orthorhombic Fe₂Ir₅ [Immm] by HSE06 (remark: not the ground state; doubtful: it includes the strain energy of another functional's geometry) -> formation energy -0.07 eV per atom
cubic TiCrIrZn [F-43m], spins up-up-down-down by OFR2 -> net magnetic moment 0.00 μB per atom
monoclinic ordered Sn₀.₂₅Si₀.₇₅Te₂ [C2] by N12 -> formation energy -0.07 eV per atom
trigonal ordered Sc₀.₁₂₅Al₀.₇₅Ga₀.₁₂₅N [P3m1], +1.2% uniaxial strain along [0001] by MACE-MPA-0+D3(BJ) (machine-learned potential) -> energy relative to the unstrained cell 1.238 meV/atom, uniaxial stress, positive in tension 3.072 GPa
Nb2Co2SiGe [P-4m2], +1.2% uniaxial strain along [001] by HSE06 -> calculated band gap 1.64 eV
tetragonal sodium hexafluorotantalate (NaTaF₆) [P4₂/mcm] by PET-MAD-S 1.6 (machine-learned potential) -> formation energy -3.48 eV per atom
trigonal ordered Sn₀.₅₆₂₅Si₀.₄₃₇₅ [P3m1] by GGA-PBEsol -> density of states within about 0.4 eV of the Fermi level 0.183 states/eV per atom
Sr2HfNiO6 [P4/mmm], P4/mmm order with 33% unlike pairs by LDA (remark: doubtful: it includes the strain energy of another functional's geometry) -> energy relative to the Fm-3m order 77.78 meV/atom
trigonal LiNa₂F₆ [P321] by SevenNet-0 (machine-learned potential) -> volume 12.3 Å³ per atom
rhombohedral In₃Te₄ [R-3m], +1.5% uniaxial strain along [0001] by r2SCAN+D3(BJ) -> mean transverse strain -0.223 %
triclinic C₁₆H₁₄IN₃S₂ [P1] by B1WC -> calculated band gap 3.66 eV
SrTiH4 [R-3m] by WC -> formation energy -0.40 eV per atom
hexagonal calcium iridate (CaIrO₃) [P6₃22], +1% biaxial strain in the (0001) plane by HSE06 -> calculated band gap 0.00 eV [observed: unstrained CaIrO3 (post-perovskite, Cmcm): band gap 0.34 eV (resistivity)]
trigonal ordered Hf₀.₈Zr₀.₂Se₁.₆Te₀.₄ [P3m1] by r2SCAN+rVV10 -> volume 26.4 Å³ per atom
tetragonal strontium gallium tantalate (Sr₂GaTaO₆) [I4/m] by SevenNet-l3i5 (machine-learned potential) -> formation energy -2.76 eV per atom
trigonal ordered MoSe₁.₅Te₀.₅ [P3m1] by PET-OMat-S (machine-learned potential) (remark: doubtful: it includes the strain energy of another functional's geometry) -> formation energy -0.55 eV per atom
monoclinic AuCuIn₂Se₂Te₂ [C2] by LDA -> calculated band gap 0.00 eV
Cu3Sn4 [P-3m1] by GGA-PBEsol -> volume 19.9 Å³ per atom
orthorhombic HfSTe [Aem2] by HSE06 -> calculated band gap 0.30 eV
Ba2OTe [P4/nmm] by r²SCAN -> hole mass (harmonic mean over directions) 0.762 m_e, median energy of the optical transitions 5.851 eV
Sr2CoH5 [I4mm] by MACE-MPA-0 (machine-learned potential) (remark: without LO-TO splitting) -> highest zone-center phonon frequency 1558 cm⁻¹
tetragonal AgLi₈ [I4/mmm] by PET-OMat-S (machine-learned potential) -> formation energy -0.07 eV per atom
triclinic Zr₄ZnCdN [P-1] by HSE06 -> volume 18.7 Å³ per atom
LuMnRh2 [Pmmm] by PET-OMat-S (machine-learned potential) -> volume 16.3 Å³ per atom
Hf4AuGeC2 [P-6m2], -3% biaxial strain in the (0001) plane by GGA-PBEsol -> calculated band gap 0.00 eV
rhombohedral ordered Cd₀.₈₇₅Mg₀.₁₂₅S₀.₈₇₅Se₀.₁₂₅ [R3m] by SevenNet-l3i5 (machine-learned potential) -> bulk modulus 52 GPa
wurtzite zinc selenide [P6₃mc], -2.25% uniaxial strain along [1-100] by GW (G0W0@HSE06) -> calculated band gap 2.82 eV [observed: unstrained ZnSe (wurtzite, P63mc): band gap 2.8 eV (0 K, direct)]
hexagonal DyFe₃B₂ [P6/mmm], +6.75% shear strain between [11-20] and [0001] by GGA-PBEsol -> density of states within about 0.2 eV of the Fermi level 1.419 states/eV per atom, spin polarisation near the Fermi level -60.59 %, largest spin moment on one atom 4.787 μB, energy relative to the unstrained cell 21.64 meV/atom, shear stress 9.548 GPa
trigonal Ni₃CuAl₂ [P3m1], +1.2% biaxial strain in the (11-20) plane by MACE-MPA-0 (machine-learned potential) -> volume 12.3 Å³ per atom
C52H62Si2 [P-1] by r2SCAN+D3(BJ) -> lattice constant b 8.103 Å, lattice constant c 17.95 Å, density 1.173 g/cm³, mean distance to the nearest neighbour 1.150 Å, shortest distance from Si to its first shell of neighbours 1.826 Å, longest distance from Si to its first shell of neighbours 1.896 Å [observed: a = 7.7, b = 8.246, c = 17.916 Å (single crystal, 123 K, single-crystal X-ray diffraction, on the paper's own axes)]
BaCa3S4 [Cmmm] by DD-PBE0 -> calculated smallest direct gap 3.543 eV
rhombohedral Ga₃In₄As₄Sb₃ [R3m], -2% biaxial strain in the (0001) plane by r²SCAN -> strain normal to the (0001) plane 1.022 %